Formula  Space group  System  Functional  Volume [Å^3/atom]  measured
PtNi₅  P4/mmm, tetragonal  -  PBEsol  11  -
Hf₂C  R3̄m, rhombohedral  -  r2SCAN+D3(BJ)+SOC  16  -
CaMnSi₂O₆  R3̄, rhombohedral  uniaxial strain ε = -3% along [112̄0]  rigid-ion Morse (force field)  12  unstrained CaMnSi2O6 (C2/c): volume 11.65 Å³/atom (diffraction)
BaB2HfO6  R-3  +1% uniaxial strain along [11-20]  MACE-MPA-0+D3(BJ) (machine-learned potential)  13  unstrained BaB2HfO6 (R3c): volume 13.00 Å³/atom (295 K, diffraction)
ordered Ga₀.₄Al₀.₆Sb  R3m, rhombohedral  -  r2SCAN  29  -
LaPtPb3  I4mm  -  N12  28  -
In₂Al₂N₃Sb  Cm, monoclinic  -  HISS+SOC  16  -
Ni₃AgN  Pm3̄m, cubic  -3% biaxial strain parallel to (001)  r2SCAN  11  -
orthorhombic calcium difluoride  -  -  PET-OMAD-S (machine-learned potential)  12  CaF2 (Fm-3m): volume 13.59 Å³/atom (298 K, diffraction)
Fr₂Li₃I₂Br₃  C2/m, monoclinic  -  r2SCAN+D3(BJ)-ATM  35  -
CdAl2S4  P-42m  -  PBEsol  22  CdAl2S4 (I-4): volume 22.82 Å³/atom (diffraction)
magnesium selenate  I4̄, tetragonal  +1.5% biaxial strain parallel to (001)  PBEsol  19  -
niobium trialuminide  P4/mmm, tetragonal  -  AM05  16  -
BiSeO  I4/mmm  +1% uniaxial strain along [001]  PBEsol+D3  20  -
BaSrSi8O18  P312  -  SevenNet-0 (machine-learned potential)  12  -
Rb2AuI  Cmcm  -  WC  41  -
Hf₂Ni₂Sn  Cmmm, orthorhombic  -  r2SCAN  17  -
ScHfMo4  F-43m  -  HISS  18  -
HfV₂C₃  P3̄m1, trigonal  -  SevenNet-l3i5 (machine-learned potential)  10  -
RbLi₂SbBr₆  R3̄, rhombohedral  -  PET-MAD-S 1.6 (machine-learned potential)  34  -
NiWB2  Pm  -  LDA  9  -
BaPbW₂O₈  I4̄m2, tetragonal  -  r2SCAN  18  -
InCdVBr₆  P312, trigonal  -  r2SCAN  30  -
Cs2TiSe3  Cmcm  -1% biaxial strain in the (010) plane  PET-MAD-S 1.6 (machine-learned potential)  35  -